Computed values

Li₃NbO₄ (trilithium niobate) [Pnma], keeping the Li₃VO₄ lattice / HSE06 hybrid DFT / theoretical minimum direct band gap: 7.014 eV
Ti₂Si₃C₅ [R3m], -0.8% axial strain in the [11̄00] direction / GGA-PBEsol / theoretical minimum direct band gap: 1.009 eV
K₂ClI [P4/mmm] / r2SCAN meta-GGA / theoretical minimum direct band gap: 4.902 eV
K₂AgGaCl₆ (potassium silver gallium chloride) [Fm3̄m], -1.5% biaxial strain in (111), no Poisson relaxation / GGA-PBEsol / theoretical minimum direct band gap: 0.583 eV
MgLa₂O₄ (magnesium lanthanum oxide) [I4/mmm], (001)-plane biaxial strain: +1.6% / GW (G₀W₀@PBE) / theoretical minimum direct band gap: 4.317 eV
BeO [F-43m], -1.6% biaxial strain in the (111) plane / GGA-PBEsol / theoretical minimum direct band gap: 7.441 eV [observed: unstrained BeO (wurtzite, P63mc): band gap = 10.6 eV]
4H-carborundum, (101̄0)-plane biaxial strain: -0.5% / PBE0@PBE / theoretical minimum direct band gap: 5.035 eV [observed: unstrained SiC (cubic, F-43m): smallest direct gap = 6.0 eV (300 K)]
ferroelectric orthorhombic hafnium dioxide, +1.5% biaxial strain in (001), no Poisson relaxation / GGA-PBE / theoretical minimum direct band gap: 4.696 eV [observed: unstrained HfO2 (phase not stated): smallest direct gap = 5.9 eV]